According to r2SCAN meta-GGA, Li2Cu5S5 [P3m1] has an average volume per atom of 15.8 Å^3/atom. At the r2SCAN meta-GGA level, Ti2FeNiSb2 [R3m] shows an average volume per atom of 17.0 Å^3/atom. At the r2SCAN meta-GGA level, CrBr2 [C2/m] shows an average volume per atom of 28.4 Å^3/atom. According to r2SCAN meta-GGA, Li5Sn [Immm] has an average volume per atom of 17.7 Å^3/atom. According to r2SCAN meta-GGA, SrY2S4 [Cmcm] has an average volume per atom of 24.8 Å^3/atom. At the r2SCAN+U+rVV10 level, BeI2 [P42/nmc] shows an average volume per atom of 31.2 Å^3/atom. Measurements on BeI2 (Ibam) find a volume of 34.29 Å³/atom (diffraction). According to DFT (PBE), GaAlN2 [Pmc21] has an average volume per atom of 11.2 Å^3/atom. According to r2SCAN+rVV10, K2Ni3O4 [Fddd] has an average volume per atom of 13.8 Å^3/atom. According to DFT (PBE), rocksalt VC [Fm-3m] has an average volume per atom of 9.0 Å^3/atom. When VC (Fm-3m) is measured, the volume is 9.14 Å³/atom (diffraction). According to HSE06 hybrid DFT, NaSr2IO6 [P21/c] has an average volume per atom of 13.7 Å^3/atom. According to r2SCAN meta-GGA, MnFeScO4 [P4122] has an average volume per atom of 11.3 Å^3/atom. At the HSE06+D3 level, NaSbS2 [Fdd2] shows an average volume per atom of 21.9 Å^3/atom. Experimentally, NaSbS2 (P-1) has a volume of 23.95 Å³/atom (diffraction). According to DFT (PBE), SrNb2O4 [Pmc21] has an average volume per atom of 13.7 Å^3/atom. According to r2SCAN+rVV10, CdSnSeBr2 [Pnma] has an average volume per atom of 29.1 Å^3/atom. According to HSE06 hybrid DFT, PbAu2Cl4 [P4/mmm] has an average volume per atom of 29.7 Å^3/atom. At the HSE06 hybrid DFT level, Ca2CrO3 [Immm] shows an average volume per atom of 12.8 Å^3/atom. According to r2SCAN meta-GGA, KTl [Cmce] has an average volume per atom of 40.1 Å^3/atom. At the DFT (PBE) level, CeMg2ZnIn3 [Fmm2] shows an average volume per atom of 23.9 Å^3/atom. According to r2SCAN meta-GGA, Sr2BN2(N3) [R-3m] has an average volume per atom of 18.2 Å^3/atom. According to r2SCAN meta-GGA, BaCoOS [Cmcm] has an average volume per atom of 19.2 Å^3/atom. According to r2SCAN meta-GGA, Pd5Be2Tl [P4/mmm] has an average volume per atom of 13.9 Å^3/atom. According to r2SCAN meta-GGA, AgAsSe2 [R-3m] has an average volume per atom of 21.4 Å^3/atom. When it is measured, the volume is 22.54 Å³/atom (diffraction). According to r2SCAN meta-GGA, beta-FeB [Pnma] has an average volume per atom of 8.2 Å^3/atom. Measurements on it find a volume of 8.23 Å³/atom (300 K, diffraction). According to HSE06 hybrid DFT, Ba3SrTa2O9 [P-3m1] has an average volume per atom of 15.6 Å^3/atom. In the lab, Ba3SrTa2O9 (P63/mmc) shows a volume of 16.34 Å³/atom (diffraction). At the r2SCAN+rVV10 level, BaTiS3 [Cmc21] shows an average volume per atom of 22.9 Å^3/atom. In the lab, BaTiS3 (P63/mmc) shows a volume of 22.92 Å³/atom (diffraction). At the r2SCAN+rVV10 level, LiBO2 [P2/c] shows an average volume per atom of 9.3 Å^3/atom. In the lab, LiBO2 (P21/c) shows a volume of 9.26 Å³/atom (diffraction). At the DFT (PBE) level, orthorhombic YMnO3 shows an average volume per atom of 11.5 Å^3/atom. In experiments on YMnO3 (P63cm), the volume is 12.52 Å³/atom (200 K, diffraction). According to r2SCAN+rVV10, Cs2LiInCl6 [R-3m] has an average volume per atom of 27.3 Å^3/atom. Experimentally, it has a volume of 28.02 Å³/atom (diffraction). According to rev-vdW-DF2, PdICl [P21/c] has an average volume per atom of 27.3 Å^3/atom. At the r2SCAN+U level, MnTeO5 [P-1] shows an average volume per atom of 10.4 Å^3/atom. At the r2SCAN meta-GGA level, CrMo2Cl9 [P1] shows an average volume per atom of 22.9 Å^3/atom. According to r2SCAN meta-GGA, Tm2O2Se [P63/mmc] has an average volume per atom of 16.4 Å^3/atom.